First-principles data

DFT (r2SCAN) gives hexagonal Ta3AlC2 (tantalum aluminum carbide) [P6_3/mmc, #194] ([0001] axis strained uniaxially by +0.5%) a density of states within about 0.4 eV of the Fermi level of 0.167 states/eV per atom, an energy relative to the unstrained cell of 0.339 meV/atom and a uniaxial stress, positive in tension of 1.707 GPa.
DFT (PBEsol) gives monoclinic Cd2Sn2NAs3 [C2, #5] a computed band gap of 0.0 eV.
DFT (r2SCAN) gives Zn2SeTe [P3m1] (at 1 GPa) a computed band gap of 1.1 eV. Experimentally, ZnSe0.5Te0.5 (alloy, F-43m) at ambient pressure has a band gap of 2.12 eV.
DFT (r2SCAN) predicts that monoclinic YIn2ScN4 (yttrium indium scandium nitride) [Pm, #6] has an energy of formation of -1.0 eV/atom.
Stillinger-Weber (force field) gives Cd2Zn2Se3Te [Pm] (+6.75% shear strain between [001] and [010]) (remark: without LO-TO splitting) a top optical phonon of 306 cm-1.
DFT (r2SCAN) predicts that HgZnPb2Bi4 [I-4] (on the lattice of HgZnSn2Bi4) has a mean distance to the nearest neighbour of 2.787 Å and a mean distance from the Pb site to its 4 nearest neighbours of 2.984 Å.
PET-OMat-S+D3(BJ) (machine-learned potential) predicts that trigonal GaAl5Sb6 (gallium aluminum antimonide) [P3m1, #156] has a mean lattice thermal conductivity at 300 K of 27.48 W/(m K), a lattice thermal conductivity across the c axis at 300 K of 28.90 W/(m K), a lattice thermal conductivity along the c axis at 300 K of 24.65 W/(m K) and a mean lattice thermal conductivity at 300 K with a single isotope of each element of 27.96 W/(m K).
DSH gives vacancy-ordered double perovskite rubidium hexachlorostannate(IV) a computed smallest direct gap of 5.775 eV. In the lab, it shows an optical gap of 4.42 eV (powder, diffuse reflectance).
HSE12+SOC predicts that HfTaCu [P4/mmm] has a volume of 18 Å³/atom.
DFT (r2SCAN) predicts that orthorhombic BaCa2F6 (barium calcium fluoride) [Immm, #71] has a lowest optical phonon at the zone centre (negative if imaginary) of 110.2 cm⁻¹, a mean electronic relative permittivity of 2.242 and a long-wavelength refractive index (mean over directions) of 1.497.
hybrid DFT (HSE06) gives In6P5Sb [P3m1] a computed band gap of 0.0 eV. In the lab, In6P5Sb (alloy, F-43m) shows a band gap of 1.03 eV (film, 10 K, fit to optical absorption spectrum).
AM05 predicts that Ti5NbN6 [P-3m1] has a density of states within about 0.4 eV of the Fermi level of 0.428 states/eV per atom.
DFT (PBEsol) predicts that triclinic BeCdGeS3O [P1, #1] ((010)-plane biaxial strain: +1%) has a volume of 19 Å³/atom.
DFT (PBEsol) gives tetragonal Au4Co3 intermetallic [I4/mmm, #139] a density of 15.96 g/cm³, a mean distance to the nearest neighbour of 2.593 Å, a lattice constant a of 2.760 Å, a lattice constant c of 26.34 Å and a mean distance from the Co site to its first shell of neighbours of 2.670 Å.
DFT (PBEsol) gives monoclinic Ca5VO6 (calcium vanadium oxide) [C2/m, #12] (remark: not the ground state) a lowest optical phonon at the zone centre (negative if imaginary) of 184.1 cm⁻¹.
PET-MAD-S 1.6 (machine-learned potential) predicts that ZnSnAsSb [Cc] (remark: without LO-TO splitting) has a top optical phonon of 233 cm-1.